Simulation summary

Fr2MoAgCl6 in Fm-3m; r2SCAN; mean atomic volume 29 Å^3/atom
Co3Fe2Ge in P-3m1, -3% strain along the [0001] axis, no transverse cell relaxation; PBEsol+DMFT; long-time d-shell moment in the paramagnet (maximum over sites) 2.532 μB; maximum instantaneous local moment of a d shell 2.745 μB
Pt2Ru4WTa in C2/m; r2SCAN; crystal density 16.51 g/cm3; average nearest-neighbor distance 2.721 Å; length of lattice vector a 9.557 Å; b 5.442 Å; length of lattice vector c 5.459 Å; lattice parameter β (conventional cell) 124.8 degrees
GeSi4C in Cm; LDA; density of states within about 0.2 eV of the Fermi energy 0.068 states/eV per atom; shear modulus (VRH average) 79.96 GPa; E_VRH 195.2 GPa; ν_VRH 0.221; Vickers hardness (empirical model) 12.07 GPa; longitudinal wave speed cL in a polycrystal 8.144 km/s
PdNaPS4 in I4/mcm; PBEsol; total (electronic + ionic) dielectric constant 9
LiF2H in P6_3/mmc; PBEsol; heat of formation -2.4 eV atom⁻¹; vs experiment: LiF2H (R-3m): formation enthalpy -225.22 kcal/mol (298 K)
Hg4CaS3Te2 in R3m; r2SCAN; heat of formation -0.4 eV atom⁻¹
IrPtMo5Nb in Pmm2; r2SCAN+SOC; density of states within about 0.2 eV of the Fermi energy 1.109 states/eV per atom
VSiW in I4mm; optB86b-vdW; computed energy band gap 0.0 eV
NbSiAs in P4/nmm; MS1; computed energy band gap 0.0 eV; vs experiment: band gap 0 eV (a metal, no gap)
ZnCdMg2Te4 in Pmm2; WC; computed energy band gap 1.6 eV
Ni2ZrAs2 in I4/mmm; MACE-MPA-0 (machine-learned potential) (remark: doubtful: it relaxed to a cell whose proportions differ from the given one's by over 8%); mean atomic volume 15 Å^3/atom
GeSi3C6 in Cm; r2SCAN; computed energy band gap 0.0 eV
Ge3Si in R3m; PET-OMAD-S (machine-learned potential); average κL at 300 K 39.77 W/(m·K); lattice thermal conductivity perpendicular to the c axis at 300 K 41.39 W/(m·K); c-axis lattice thermal conductivity at 300 K 36.53 W/(m·K); Tr(κL)/3 at 300 K with zero isotopic mass variance 44.73 W/(m·K)
AuNiBa2As2 in P-6m2; PBEsol (remark: doubtful); phonon-induced electrical resistivity in the c direction at 300 K 3158 μΩ-cm
Hf2N2S in P6_3/mmc; PBEsol; heat of formation -1.9 eV atom⁻¹
CaScLi2Ga2 in P-3m1, +3% biaxial strain in the (0001) plane; PBEsol; mean atomic volume 21 Å^3/atom
CsK2I2Br in Immm; r2SCAN; electron band mass 0.37 m0
Pb7SnSe8 in P4/mmm; PBEsol; heat of formation -0.5 eV atom⁻¹
CdPt4 in R-3m; PBEsol; density of states within about 0.2 eV of the Fermi energy 1.218 states/eV per atom; shear modulus (VRH average) 61.69 GPa; E_VRH 170.2 GPa; elastic stiffness constant C11 331.8 GPa; elastic stiffness constant C12 180.1 GPa; elastic stiffness constant C13 187.3 GPa
Al5GaP5As in Cm; PBEsol; bulk modulus 84 GPa
ZnPt3 in P-6m2; HSEsol; density of states within about 0.2 eV of the Fermi energy 0.622 states/eV per atom; average Fermi velocity 6.119 10⁵ m/s
Ir7Fe in Fm-3m, P = 10 GPa; BEEF-vdW (remark: not the ground state); magnetization M 0.5 μ_B/atom
InGa4P2As3 in R3m; r2SCAN+rVV10 (remark: doubtful: it includes the strain energy of another functional's geometry); heat of formation -0.4 eV atom⁻¹